Simulation summary

tetragonal MgCu6Si2 (P4/mmm, no. 123) / r2SCAN / cell volume per atom 13.4 Å^3/atom
Tl4CaBr6 (R-3c) / r2SCAN+rVV10 / cell volume per atom 33.6 Å^3/atom
tetragonal ScNiIrGa (I-4m2, no. 119) / r2SCAN / cell volume per atom 14.4 Å^3/atom
hexagonal CuSc4N3 (P6_3/mmc, no. 194) / r2SCAN / cell volume per atom 13.1 Å^3/atom
monoclinic Ge3AsTe6 (P2_1/m, no. 11) / r2SCAN+rVV10 / cell volume per atom 28.9 Å^3/atom
tetragonal V2IrSi2 (P4/mbm, no. 127) / r2SCAN / cell volume per atom 13.8 Å^3/atom
rhombohedral ScCu4ZnAl2 (R-3m, no. 166) / r2SCAN / cell volume per atom 14.0 Å^3/atom
cubic ordered Zr0.5Ti0.5Cu (Fm-3m, no. 225) / r2SCAN / cell volume per atom 16.0 Å^3/atom
triclinic CsVS3 (P-1, no. 2) / r2SCAN+rVV10 / cell volume per atom 26.9 Å^3/atom
HfAu4In (C2/m) / r2SCAN / cell volume per atom 18.7 Å^3/atom
rhombohedral CaPdPt2 (R-3m, no. 166) / r2SCAN / cell volume per atom 18.3 Å^3/atom
Na3YI6 (C2) / r2SCAN+rVV10 / cell volume per atom 37.4 Å^3/atom
monoclinic TbZnB5O10 (P2_1/c, no. 14) / r2SCAN / cell volume per atom 8.9 Å^3/atom; vs observed: volume 9.00 Å³/atom (diffraction)
monoclinic C14H6S4 (C2/c, no. 15) / r2SCAN+rVV10 / cell volume per atom 12.1 Å^3/atom; vs observed: volume 12.58 Å³/atom (298 K, diffraction)
triclinic C21H15NO8 (P1, no. 1) / r2SCAN+rVV10 / cell volume per atom 9.4 Å^3/atom; vs observed: volume 10.15 Å³/atom (294 K, diffraction)
monoclinic LiMn3(PO4)3 (C2/c, no. 15) / r2SCAN+U / cell volume per atom 11.3 Å^3/atom